| Crystal | Symmetry | System | Method | Remark | Result | experiment |
|---|---|---|---|---|---|---|
| TiSi2C3 | P3m1 | - | PBEsol | - | frequency of the lowest Γ-point optical mode (negative values denote imaginary frequencies) 54.91 cm^-1 | - |
| orthorhombic MoGeSi | F222 | - | HISS | - | computed bandgap energy 0.00 eV | - |
| MgAg2GeS4 | P-42m | - | r2SCAN | - | K$_0$ 61 GPa | - |
| trigonal BaSi2 | P-3m1 | -1.5% biaxial strain in the (10-10) plane | PBEsol | without LO-TO splitting | highest-frequency Γ mode without LO–TO splitting 431 cm^-1 | BaSi2 (orthorhombic, Pnma): highest zone-centre phonon 486 cm⁻¹ (film, Raman microscopy) |
| orthorhombic Zn$_3$Se$_2$Te | Imm2 | - | rSCAN | doubtful: it includes the strain energy of another functional's geometry | enthalpy of formation -0.74 eV atom⁻¹ | - |
| tetragonal Cu$_3$Ti$_2$Mg | P4/mmm | - | EAM (force field) | doubtful: it relaxed to a cell whose proportions differ from the given one's by over 8% | frequency of the lowest Γ-point optical mode (negative values denote imaginary frequencies) 95.37 cm^-1 | - |
| orthorhombic Ti$_3$NbC$_4$ | Cmmm | - | r2SCAN | - | enthalpy of formation -0.99 eV atom⁻¹ | - |
| InAl3AsSb3 | Cm | +1% biaxial strain in the (001) plane | r2SCAN | - | computed lowest direct bandgap 0.743 eV | - |